DFT results

compound, symmetry, case, theory, remark, result, experiment
gallium arsenide, -, ε_biax = -0.8% in the (001) plane, PET-OMat-S (machine-learned potential), -, volume 24 Å³/atom, unstrained GaAs (F-43m): volume 22.59 Å³/atom (diffraction)
zirconium nitride, P6_3/mmc, -, DFT-LDA, -, density of states within about 0.2 eV of the Fermi level 0.366 states/eV per atom; mean Fermi velocity 4.712 10⁵ m/s, -
Ti3ZrSr4O12, Pmmm, ε_biax = -0.5% in the (010) plane, r²SCAN, -, theoretical smallest direct gap 2.584 eV, -
half-Heusler SnAuSc, -, +1.5% uniaxial strain parallel to [001], CHGNet 0.3.0+D3(BJ) (machine-learned potential), -, lowest optical phonon at the zone centre (negative if imaginary) 98.33 cm⁻¹, -
In7P5As2, R3m, -, GGA-PBEsol, -, lattice constant a 4.199 Å; lattice constant c 72.01 Å; density 5.021 g/cm³; mean distance to the nearest neighbour 2.560 Å; shortest distance from P to its first shell of neighbours 2.545 Å; longest distance from P to its first shell of neighbours 2.561 Å, -
Ti3HfO8, Cmmm, ε_biax = -1.5% in the (010) plane, GGA-PBEsol, -, lattice constant a 6.453 Å; lattice constant b 6.625 Å; lattice constant c 5.936 Å; density 5.891 g/cm³; mean distance to the nearest neighbour 1.939 Å; shortest distance from O to its first shell of neighbours 1.911 Å, -
PtSnSe4, P-3m1, -, DFT-LDA, doubtful: it includes the strain energy of another functional's geometry, formation energy -0.4 eV/atom, -
V4BAsP, P-62m, -, GGA-PBE, -, formation energy -0.6 eV/atom, -